crystal  space group  method  remark  result  expt.
Sr2FeAlO5  Ima2  r²SCAN+U  -  maximum local magnetic moment 3.92 μ_B; magnetization 0.00 T; energetic preference for ferromagnetism over the lowest-lying alternative ordering -197 meV per magnetic atom  -
Y3MnFe2C6  Amm2  DFT (r2SCAN)  -  maximum local magnetic moment 2.52 μ_B; magnetization 0.48 T; magnitude of the spin polarization at the Fermi level 19 %; energetic preference for ferromagnetism over the lowest-lying alternative ordering 28 meV per magnetic atom  -
FeOsO4  Pnc2  r²SCAN+U  -  maximum local magnetic moment 3.85 μ_B; magnetization 0.00 T; energetic preference for ferromagnetism over the lowest-lying alternative ordering -90 meV per magnetic atom  -
Mg10Mn9FeGe10O40  R-3m  r²SCAN+U  the magnetic order is undecided  maximum local magnetic moment 4.20 μ_B; magnetization 0.00 T  -
Ti2TcO6  P2/m  DFT (r2SCAN)  -  maximum local magnetic moment 1.54 μ_B; magnetization 0.00 T; energetic preference for ferromagnetism over the lowest-lying alternative ordering -185 meV per magnetic atom  -
TiVN2  C2/c  DFT (r2SCAN)  -  maximum local magnetic moment 1.40 μ_B; magnetization 0.00 T; magnitude of the spin polarization at the Fermi level 0.00 %; energetic preference for ferromagnetism over the lowest-lying alternative ordering -195 meV per magnetic atom  -
ZnV2O4  I41/a  r²SCAN+U  -  maximum local magnetic moment 1.50 μ_B; magnetization 0.00 T; energetic preference for ferromagnetism over the lowest-lying alternative ordering -27 meV per magnetic atom  ZnV2O4 (phase not stated): ordered moment 0.8 μB (for V, 4.2 K)
Mn2Ir4Al3  I4/mmm  DFT (r2SCAN)  -  maximum local magnetic moment 3.76 μ_B; magnetization 0.00 T; magnitude of the spin polarization at the Fermi level 0.00 %; energetic preference for ferromagnetism over the lowest-lying alternative ordering -379.7 meV per magnetic atom  -
VSiF7  P-1  r²SCAN+U+rVV10  -  maximum local magnetic moment 1.53 μ_B; magnetization 0.00 T; energetic preference for ferromagnetism over the lowest-lying alternative ordering -13 meV per magnetic atom  -
Li4CoFeS4  I222  DFT (r2SCAN)  -  maximum local magnetic moment 3.29 μ_B; magnetization 0.00 T; energetic preference for ferromagnetism over the lowest-lying alternative ordering -21.7 meV per magnetic atom  -
FeMoCl6  P-31m  r²SCAN+U+rVV10  -  maximum local magnetic moment 4.01 μ_B; magnetization 0.00 T; energetic preference for ferromagnetism over the lowest-lying alternative ordering -104 meV per magnetic atom  -
V3W5Cu2  Pbcm  DFT (r2SCAN)  the magnetic order is undecided  maximum local magnetic moment 0.91 μ_B; magnetization 0.00 T; magnitude of the spin polarization at the Fermi level 0.00 %; energetic preference for ferromagnetism over the lowest-lying alternative ordering -1 meV per magnetic atom  -
CoMnSe3  P6322  r²SCAN+rVV10  the magnetic order is undecided  maximum local magnetic moment 3.92 μ_B; magnetization 0.49 T; magnitude of the spin polarization at the Fermi level 89 %; energetic preference for ferromagnetism over the lowest-lying alternative ordering 43 meV per magnetic atom  -
NiCoSnO5  Cc  r²SCAN+U+rVV10  -  maximum local magnetic moment 1.60 μ_B; magnetization 0.42 T; energetic preference for ferromagnetism over the lowest-lying alternative ordering 9 meV per magnetic atom  -
Pt3AgO  P-3  DFT (r2SCAN)  the magnetic order is undecided  maximum local magnetic moment 0.28 μ_B; magnetization 0.06 T; magnitude of the spin polarization at the Fermi level 8 %; energetic preference for ferromagnetism over the lowest-lying alternative ordering -1 meV per magnetic atom  -
Nb3Mn2FeSi3  Amm2  r²SCAN+rVV10  the magnetic order is undecided  maximum local magnetic moment 2.76 μ_B; magnetization 0.23 T; magnitude of the spin polarization at the Fermi level 7 %; energetic preference for ferromagnetism over the lowest-lying alternative ordering -159 meV per magnetic atom  -
Cr2SnBi4  P-1  r²SCAN+rVV10  -  maximum local magnetic moment 2.88 μ_B; magnetization 0.00 T; magnitude of the spin polarization at the Fermi level 0.00 %  -
Zn3MoO5  P3  DFT (r2SCAN)  the magnetic order is undecided  maximum local magnetic moment 1.28 μ_B; magnetization 0.00 T  -
Li2CuFeRh4O9  P-6m2  r²SCAN+U  the magnetic order is undecided  maximum local magnetic moment 3.62 μ_B; magnetization 0.00 T  -
Cu4O3  I41/amd  r²SCAN+U  -  maximum local magnetic moment 0.64 μ_B; magnetization 0.00 T; energetic preference for ferromagnetism over the lowest-lying alternative ordering -18 meV per magnetic atom  ordered moment 0.46 μB (for Cu, on Cu²⁺, the only magnetic site, by neutron diffraction, on a natural single crystal)
Ti11Co2NiC11  P4/mmm  DFT (r2SCAN)  the magnetic order is undecided  maximum local magnetic moment 1.79 μ_B; magnetization 0.19 T; magnitude of the spin polarization at the Fermi level 53 %; energetic preference for ferromagnetism over the lowest-lying alternative ordering 0.0 meV per magnetic atom  -
Al2RhO5  P21/c  DFT (r2SCAN)  the magnetic order is undecided  maximum local magnetic moment 0.42 μ_B; magnetization 0.16 T; magnitude of the spin polarization at the Fermi level 91 %; energetic preference for ferromagnetism over the lowest-lying alternative ordering -0.2 meV per magnetic atom  -
LaMn4C4  Cm  DFT (r2SCAN)  -  maximum local magnetic moment 2.63 μ_B; magnetization 0.67 T; magnitude of the spin polarization at the Fermi level 2 %; energetic preference for ferromagnetism over the lowest-lying alternative ordering -49.5 meV per magnetic atom  -
Cu2Th2O7  Fd-3m  r²SCAN+U  -  maximum local magnetic moment 0.88 μ_B; magnetization 0.00 T; magnitude of the spin polarization at the Fermi level 0.00 %; energetic preference for ferromagnetism over the lowest-lying alternative ordering -82 meV per magnetic atom  -
Zr2CrB2  P4/mbm  DFT (r2SCAN)  -  maximum local magnetic moment 2.18 μ_B; magnetization 0.00 T; magnitude of the spin polarization at the Fermi level 0.00 %; energetic preference for ferromagnetism over the lowest-lying alternative ordering -62.3 meV per magnetic atom  -
NiHf2O5  C2/m  r²SCAN+U  -  maximum local magnetic moment 1.66 μ_B; magnetization 0.05 T; energetic preference for ferromagnetism over the lowest-lying alternative ordering -83 meV per magnetic atom  -
MnFeF6  P2/c  r²SCAN+U  -  maximum local magnetic moment 4.03 μ_B; magnetization 0.00 T; energetic preference for ferromagnetism over the lowest-lying alternative ordering -64 meV per magnetic atom  -
manganese(VI) oxide  Pm-3m  DFT (r2SCAN)  -  maximum local magnetic moment 1.42 μ_B; magnetization 0.00 T; magnitude of the spin polarization at the Fermi level 0.00 %; energetic preference for ferromagnetism over the lowest-lying alternative ordering -79 meV per magnetic atom  -
LuV2Fe10  Immm  DFT (r2SCAN)  -  maximum local magnetic moment 2.87 μ_B; magnetization 1.34 T; magnitude of the spin polarization at the Fermi level 19 %  LuV2Fe10 (ThMn12 type, I4/mmm): saturation moment per atom 1.192 μB (4.2 K)
MnGa3As4  P-43m  DFT (r2SCAN)  -  maximum local magnetic moment 3.86 μ_B; magnetization 0.25 T; magnitude of the spin polarization at the Fermi level 100 %; energetic preference for ferromagnetism over the lowest-lying alternative ordering 7 meV per magnetic atom  -
MnRhZrO5  P21/c  r²SCAN+U  -  maximum local magnetic moment 3.27 μ_B; magnetization 0.00 T; energetic preference for ferromagnetism over the lowest-lying alternative ordering -13 meV per magnetic atom  -
NiCo3S4  P-3m1  r²SCAN+rVV10  -  maximum local magnetic moment 1.80 μ_B; energetic preference for ferromagnetism over the lowest-lying alternative ordering -23 meV per magnetic atom  -